Calculated properties

Q: What does LDA give for Cu<sub>2</sub>CdSiSeTe<sub>3</sub> in Cm, No. 8?
A: The volume is 25.6 Å3/atom.

Task: estimate the r²SCAN result for Ba2LaRuO6 in P-1, triclinic (under biaxial strain of +0.5% in the (100) plane) (remark: not the ground state).
Answer: volume 15.8 Å3/atom
Experiment gives unstrained Ba2LaRuO6 (P-1) a volume of 15.59 Å³/atom (diffraction).

Task: estimate the PBEsol result for MnFeNiGa in F-43m, No. 216.
Answer: volume 11.4 Å3/atom

Q: What does SevenNet-l3i5 (machine-learned potential) give for Ni<sub>8</sub>Sn in I4/mmm, No. 139?
A: The volume is 11.7 Å3/atom.

Task: estimate the SevenNet-l3i5 (machine-learned potential) result for Mn4BC in I422.
Answer: volume 8.7 Å3/atom

Task: estimate the optPBE-vdW result for ScCuSn in P6<sub>3</sub>mc, No. 186.
Answer: volume 19.6 Å3/atom

Q: What does PET-OMAD-S+D3(BJ) (machine-learned potential) give for CO2 in Pnma (at 3 GPa)?
A: The volume is 11.8 Å3/atom.
Measurements on CO2 (Pa-3) at ambient pressure find a volume of 14.82 Å³/atom (150 K, diffraction).

Task: estimate the SCAN0 result for MgZn2Se2Te in Imm2.
Answer: volume 25.4 Å3/atom

Task: estimate the HSE06 result for LaFeGa<sub>5</sub> in P4/mmm, No. 123 (remark: not the ground state; doubtful).
Answer: volume 18.6 Å3/atom

Task: estimate the r²SCAN result for CuAsTe in Pnma, No. 62.
Answer: volume 24.7 Å3/atom

Q: What does rVV10 give for lithium hafnium chloride in R-3, No. 148 (-1% strain applied along the [11-20] axis)?
A: The volume is 22.2 Å3/atom.

Q: What does TPSS give for YNi2Ge in R-3m?
A: The volume is 16.4 Å3/atom.

Q: What does HSE06 give for ordered Mg<sub>0.8</sub>Zn<sub>0.2</sub>Se in R3m, No. 160 (-1.5% strain applied along the [1-100] axis)?
A: The volume is 25.6 Å3/atom.

Q: What does r²SCAN+D4 give for Al<sub>2</sub>SeSBr<sub>2</sub> in P-1, No. 2?
A: The volume is 27.4 Å3/atom.

Task: estimate the rMS-RPBEl result for Si<sub>7</sub>C in P-4m2, No. 115 (P = 15 GPa).
Answer: volume 15.7 Å3/atom

Task: estimate the PBEsol result for ScZr<sub>2</sub>Ga<sub>6</sub> in P6/mmm, No. 191.
Answer: volume 17.3 Å3/atom